Q: What does MACE-MPA-0 (machine-learned potential) give for γ-copper monoiodide (F-43m, cubic)?
A: The atomic volume is 28 A^3/atom.
Experimentally, it has a volume of 29.08 Å³/atom (diffraction).

Q: What does LAK give for ThTiB4 (Cmmm) (on the lattice of ThVB4)?
A: The DOS within ~0.4 eV of EF is 0.281 states/eV per atom.

Q: What does r2SCAN+rVV10 give for rock-salt titanium(III) nitride (Fm-3m, cubic)?
A: The DOS within ~0.2 eV of EF is 0.393 states/eV per atom and the ⟨vF⟩ is 7.542 10⁵ m/s.

Task: estimate the PBEsol result for a free-standing 2D crystal of SnTi2TeS2Se3.
Answer: average nearest-neighbor distance ⟨dNN⟩ 2.506 Å, vertical height h between the lowest and highest atoms 3.378 Å, unit-cell parameter a 3.548 Å, b 18.91 Å and average Ti-site bond length (6 nearest neighbors) 2.560 Å